First-principles data

SnZnHf2O6 in No. 146
functional: HSE
strong optical absorption onset E_onset at 10 μm⁻¹: 4.426 eV
589 nm reflectivity: 11.18 %
index of refraction n for 589 nm light: 2.005
absorption index k at 589 nm: 0.000
index of refraction n for 193 nm light: 2.182
absorption index k at 193 nm: 0.667

Cu2C2N2TeSe in No. 156
functional: HLE16
strong optical absorption onset E_onset at 10 μm⁻¹: 3.506 eV
589 nm reflectivity: 13.29 %
index of refraction n for 589 nm light: 2.148
absorption index k at 589 nm: 0.000
index of refraction n for 193 nm light: 1.780
absorption index k at 193 nm: 1.011

Ba2ZnF6 in No. 139
functional: r²SCAN
strong optical absorption onset E_onset at 10 μm⁻¹: 7.123 eV
589 nm reflectivity: 5.249 %
index of refraction n for 589 nm light: 1.594
absorption index k at 589 nm: 0.000
index of refraction n for 193 nm light: 1.792
absorption index k at 193 nm: 0.000

MgAg2SiS2TeSe in No. 9
functional: GGA-PBEsol
strong optical absorption onset E_onset at 10 μm⁻¹: 1.505 eV
589 nm reflectivity: 31.28 %
index of refraction n for 589 nm light: 3.260
absorption index k at 589 nm: 0.911
index of refraction n for 193 nm light: 1.790
absorption index k at 193 nm: 1.809

Mg3CdS4 in P-43m
functional: GGA-PBEsol
strong optical absorption onset E_onset at 10 μm⁻¹: 3.738 eV
589 nm reflectivity: 16.76 %
index of refraction n for 589 nm light: 2.387
absorption index k at 589 nm: 0.000
index of refraction n for 193 nm light: 2.158
absorption index k at 193 nm: 1.656

gamma-Ge3N4, ε_biax = -2.4% in the (110) plane
functional: r²SCAN
strong optical absorption onset E_onset at 10 μm⁻¹: 4.578 eV
589 nm reflectivity: 18.54 %
index of refraction n for 589 nm light: 2.513
absorption index k at 589 nm: 0.000
index of refraction n for 193 nm light: 3.117
absorption index k at 193 nm: 0.815
measured: unstrained Ge3N4 (Fd-3m): refractive index = 2.4 (Brillouin scattering combined with laser ultrasonics)

Li2AgF3 in No. 164, under 3 GPa
functional: r²SCAN
strong optical absorption onset E_onset at 10 μm⁻¹: 4.356 eV
589 nm reflectivity: 7.316 %
index of refraction n for 589 nm light: 1.742
absorption index k at 589 nm: 0.000
index of refraction n for 193 nm light: 1.629
absorption index k at 193 nm: 0.689

In2GaAlN4 in No. 38, uniaxial strain ε = +1% along [100]
functional: GGA-PBEsol
strong optical absorption onset E_onset at 10 μm⁻¹: 2.467 eV
589 nm reflectivity: 21.42 %
index of refraction n for 589 nm light: 2.662
absorption index k at 589 nm: 0.374
index of refraction n for 193 nm light: 2.273
absorption index k at 193 nm: 1.535